1. MnRbBr<sub>2</sub>Cl<sub>2</sub> in R-3, #148: PBE volume 34.1 Å³ per atom
2. ordered Ba<sub>0.5</sub>Sr<sub>0.5</sub>HfO<sub>3</sub> in I-42m, #121: HSE06 volume 14.1 Å³ per atom
3. InAgTe<sub>2</sub> in P-3m1, #164: r²SCAN volume 27.7 Å³ per atom; vs experiment: InAgTe2 (I-42d): volume = 33.02 Å³/atom (diffraction)
4. BaMnCuSb2 in I-4m2: PBE volume 26.1 Å³ per atom